DFT results

Sn₂S₃Se (space group P3m1), (0001) in-plane biaxial strain of +3%
functional: r2SCAN+D3(BJ)
calculated E_g (direct): 1.370 eV

CdMg₂Te₃ (space group I4/mmm)
functional: HSE06
calculated E_g (direct): 0.925 eV

Cu₂K₄AsSb (space group Amm2)
functional: DD-RSH-CAM
calculated E_g (direct): 2.178 eV

C₅H₈O₃ (space group C2/c)
functional: DD-r2SCANH
calculated E_g (direct): 11.04 eV

C₈H₁₈N₂Te₄ (space group C2/m)
functional: DD-RSH-CAM
calculated E_g (direct): 2.685 eV

SnLa₂SrO₆ (space group R3)
functional: GW (G0W0 from r2SCAN)
calculated E_g (direct): 5.724 eV

Al₃Ga₅Se₅S₃ (space group P3m1), at 3 gigapascals
functional: HSE06+D3(BJ)
calculated E_g (direct): 2.393 eV

KSb (space group P21/c)
functional: HSE06@PBE
calculated E_g (direct): 1.144 eV
experimental value: band gap 0.9 eV

CdBa₃O₄ (space group Cmmm), lattice fixed to that of Ba₃SrO₄
functional: LDA
calculated E_g (direct): 1.613 eV

ilmenite-type MgGeO₃ (space group R3̄), uniaxial [11̄00] strain of -0.5%
functional: HSE06
calculated E_g (direct): 6.186 eV
energy relative to the unstrained structure: 0.273 meV/atom
uniaxial stress (+ tensile, − compressive): -1.579 GPa
experimental value: unstrained MgGeO3 (Pbca): optical gap 5.68 eV (polycrystal, 295 K, diffuse reflectance)

tetradymite-type Bi₂Te₂Se (space group R3̄m), uniaxial [112̄0] strain of +1.5%
functional: HSE06+D3
calculated E_g (direct): 0.562 eV
energy relative to the unstrained structure: 1.804 meV/atom
uniaxial stress (+ tensile, − compressive): 0.885 GPa
experimental value: unstrained Bi2Te2Se (kawazulite, rhombohedral tetradymite-type, R-3m): band gap 0.3 eV (single crystal, 295 K, infrared reflectance with Kramers-Kronig analysis)

C₃H₅N₉ (space group P1̄)
functional: PBE0
calculated E_g (direct): 5.479 eV

sylvite (KCl)
functional: GW (G0W0 from PBE)
calculated E_g (direct): 8.140 eV
experimental value: band gap 8.5 eV (NaCl type)

K2ZrTiO6 (space group Cm)
functional: WC
calculated E_g (direct): 2.429 eV

Xe (space group Im3̄m), at 1.5 gigapascals
functional: HSE06+D3
calculated E_g (direct): 7.476 eV
median energy of optical transitions: 11.23 eV
experimental value: Xe (Fm-3m) at ambient pressure: band gap 9.28 eV (experimental value quoted from Haensel et al.)

Zr₃HfS₈ (space group C2/m)
functional: LAK
calculated E_g (direct): 1.446 eV

C28H32CdO9 (space group C2)
functional: GW (G0W0 from r2SCAN)
calculated E_g (direct): 5.136 eV

Ba2CaSe3 (space group P-3m1)
functional: HSE06
calculated E_g (direct): 3.243 eV
orientationally averaged effective hole mass (harmonic average): 0.501 m_e

Y₂La₄C₃Se₃ (space group C2/m)
functional: HISS
calculated E_g (direct): 0.695 eV

PbCd3S3Se (space group R3m)
functional: HSE06
calculated E_g (direct): 1.842 eV

S (space group P2₁/c)
functional: B1WC
calculated E_g (direct): 3.408 eV

C₆H₁₀N₄O (space group P1̄)
functional: DD-RSH-CAM
calculated E_g (direct): 7.589 eV

ScF3 (space group P63/mmc), on the lattice of YF3
functional: HSE06
calculated E_g (direct): 6.376 eV
orientationally averaged effective hole mass (harmonic average): 2.666 m_e

C4H8N2O2Se (space group P-1), +3% uniaxial strain along [010]
functional: HSE06+D3
calculated E_g (direct): 3.561 eV
uniaxial stress (+ tensile, − compressive): 0.236 GPa